Computed values

Crystal & Symmetry & System & Method & Remark & Result & experiment \\
\hline
trigonal GeBi$_2$Sb$_2$Te$_7$ & P3m1, No. 156 & -1.6% isotropic strain within the (0001) plane & optB88-vdW & - & directional harmonic mean hole mass ⟨1/m$_h$*⟩⁻¹ 0.111 m_0; total energy per atom referenced to zero strain 3.593 meV per atom; avg. in-plane stress (+ = tension) -1.065 GPa & - \\
monoclinic GeSi$_2$ & Cm, No. 8 & +2% strain along the [100] axis, no transverse cell relaxation & HSE06@PBE & doubtful: the step to a band edge, which was taken from another method's bands, may not hold here & computed lowest direct bandgap 0.984 eV & - \\
YSi2TaO8 & I-4m2 & - & LDA & - & conduction-band effective mass 1.79 m_0 & - \\
trigonal Hf$_2$W$_2$AlC$_3$ & P$\bar{3}$m1, No. 164 & -3% isotropic strain within the (0001) plane & r²SCAN & - & lattice constant a 3.106 angstrom; lattice parameter c 24.31 angstrom; calculated density 12.88 g/cc; mean distance to the closest neighbouring atom 2.247 angstrom; shortest C nearest-neighbour distance 2.079 angstrom; longest center-to-vertex distance in the C coordination polyhedron 2.300 angstrom & - \\
rutile titania & P4$_2$/mnm, No. 136 & +2% [001] uniaxial strain & Buckingham (force field) & without LO-TO splitting & highest optical phonon frequency at Γ 868 1/cm & unstrained TiO2 (rutile, P42/mnm): highest zone-centre phonon 826 cm⁻¹ (Raman-active B2g mode) \\
tetragonal Pb$_3$SnTi$_2$O$_9$ & P4mm, No. 99 & - & MACE-MPA-0 (machine-learned potential) & without LO-TO splitting & highest optical phonon frequency at Γ 878 1/cm & - \\
baddeleyite-type TaNO & - & -3.6% [001] uniaxial strain & PBE & - & mean atomic volume 11 Å³/atom & unstrained TaNO (P21/c): volume 10.76 Å³/atom (diffraction) \\
monoclinic ordered In$_{0.5}$Ga$_{0.5}$P$_{0.5}$As$_{0.5}$ & Pm, No. 6 & -1.5% isotropic strain within the (100) plane & PBEsol & - & lattice constant a 7.118 angstrom; length of lattice vector b 4.005 angstrom; lattice parameter c 6.976 angstrom; calculated density 5.144 g/cc; mean distance to the closest neighbouring atom 2.425 angstrom; shortest In nearest-neighbour distance 2.505 angstrom & - \\